First-principles data

Compound, Space group, System, Theory, Result, experiment
rhombohedral Sb, "R-3m, #166", relaxed from R-3m, PBE+D3(BJ), unit-cell parameter a 4.325 Å; lattice parameter c 11.03 Å; ρ 6.792 g/cc; mean nearest-neighbour (NN) spacing 2.934 Å; minimum pair distance r_min around Sb sites 2.934 Å, "a = 4.31, c = 11.279 Å (powder, 298 K), density = 6.68 g/cm³ (alpha (grey), rhombohedral, 298 K)"
InGa7N8, P3m1, -, LDA, unit-cell parameter a 3.194 Å; lattice parameter c 20.94 Å; ρ 6.417 g/cc; mean nearest-neighbour (NN) spacing 1.939 Å, -
Ge2Si3, C2/m, -1% biaxial strain in the (001) plane, r2SCAN, unit-cell parameter a 12.82 Å; unit-cell parameter b 3.872 Å; lattice parameter c 9.566 Å; ρ 3.669 g/cc; mean nearest-neighbour (NN) spacing 2.362 Å; shortest bond length from Si to its first coordination sphere 2.338 Å, -
In3GaTe2Se2, "C2, #5", uniaxially strained by -0.8% along [001], r2SCAN, unit-cell parameter a 10.84 Å; unit-cell parameter b 8.589 Å; lattice parameter c 6.677 Å; ρ 5.616 g/cc; mean nearest-neighbour (NN) spacing 2.709 Å; shortest bond length from In to its first coordination sphere 2.614 Å, -
Mn2SnO5, "Cmcm, #63", -, PBE+U, unit-cell parameter a 3.963 Å; unit-cell parameter b 9.899 Å; lattice parameter c 10.53 Å, -
Li3FeN2, "Ibam, #72", external pressure of 8 GPa, PBEsol, unit-cell parameter a 4.641 Å; unit-cell parameter b 9.175 Å; lattice parameter c 4.541 Å; ρ 3.595 g/cc; mean nearest-neighbour (NN) spacing 1.944 Å; shortest bond length from N to its first coordination sphere 1.868 Å, "Li3FeN2 (Ibam): a = 4.872, b = 9.677, c = 4.792 Å (powder, X-ray diffraction, on the paper's own axes)"
Ta2WCN2, "Amm2, #38", +2.4% (100) biaxial strain, PBEsol, unit-cell parameter a 2.832 Å; unit-cell parameter b 8.994 Å; lattice parameter c 5.181 Å; ρ 14.74 g/cc; mean nearest-neighbour (NN) spacing 2.222 Å; shortest bond length from N to its first coordination sphere 2.229 Å, -
CaSrZr2O6, "P4/mmm, #123", external pressure of 5 GPa, PBEsol, unit-cell parameter a 4.078 Å; lattice parameter c 8.156 Å; ρ 4.972 g/cc; mean nearest-neighbour (NN) spacing 2.203 Å; shortest bond length from O to its first coordination sphere 2.023 Å; longest O bond length in the first coordination shell 2.055 Å, -